DFT results

| crystal | space group | system | experiment | functional | remark | result |
|---|---|---|---|---|---|---|
| orthorhombic TcRuSi (technetium ruthenium silicide) | Pnma | spin-orbit: if heavy | - | r2SCAN | - | logarithmic mean energy of the phonons that couple in r2SCAN, with any correction for spin-orbit coupling 20.0 meV; London penetration depth without defects in r2SCAN, with any correction for spin-orbit coupling 81 nm; coherence length without defects in r2SCAN, with any correction for spin-orbit coupling 42 nm; spread of the superconducting gap over the Fermi surface in r2SCAN, with any correction for spin-orbit coupling 27 %; product of λ and the phonons' mean square energy in r2SCAN, with any correction for spin-orbit coupling 370 meV² |
| CdSnTe2 | P3m1 | - | - | r2SCAN | - | electronic permittivity by r2SCAN 12.92 |
| cubic ZnHf<sub>2</sub>Se<sub>4</sub> (zinc hafnium selenide) | Fd-3m | - | - | r2SCAN | - | calculated band gap 0.00 eV |
| tetragonal Ba<sub>4</sub>GaAl<sub>5</sub>WO<sub>16</sub>(110) | I-4m2 | - | - | r2SCAN | may be polar | surface energy 1.18 J/m2 |
| gamma-AlO(OH) | Cmc2<sub>1</sub> | - | formation enthalpy -996.1 kJ/mol (calorimetry) | r2SCAN | - | formation energy -2.49 eV/atom |
| orthorhombic Sr<sub>3</sub>Cu<sub>2</sub>O<sub>5</sub> (strontium copper oxide) | Immm | - | - | r²SCAN+U | - | volume 14.0 Å³/atom |
| α-CdP<sub>2</sub> | - | - | CdP2 (P43212): band gap 2.02 eV (single crystal, 293 K) | r²SCANh | - | calculated band gap 2.12 eV |
| tetragonal In<sub>2</sub>AsP | P-4m2 | - | - | r²SCAN+rVV10 | - | bulk modulus 65 GPa |
| orthorhombic ScOBr | Pnma | - | - | r²SCAN+rVV10 | - | density 3.89 g/cm³; cohesive energy 5.87 eV/atom |
| orthorhombic In<sub>2</sub>(PO<sub>4</sub>)F | Pna2<sub>1</sub> | - | - | HSE06 | - | magnetic moment 0.00 μB/atom |
| rhombohedral Y<sub>14</sub>N<sub>9</sub>S<sub>5</sub> | R-3m | - | - | r2SCAN | - | least plasma energy over polarisations 1.45 eV; ratio of the second-greatest to the greatest of the three principal plasma energies 1; share of sunlight that a flat surface absorbs 57 %; transmittance of daylight through a film 200 nm thick 6 %; plasmonic quality −ε1/ε2 at 555 nm 0.00; reflectance at 555 nm 10 % |
| Mn5FeBi6 | R-3 | - | - | PBEsol | - | phonon-limited resistivity at 300 K along the best direction 19.13 μΩ cm; mean spin polarisation of a current that phonons alone scatter 87 %; size of the mean spin polarisation of a current that phonons alone scatter 87 %; largest spin polarisation along any direction of a current that phonons alone scatter 90 % |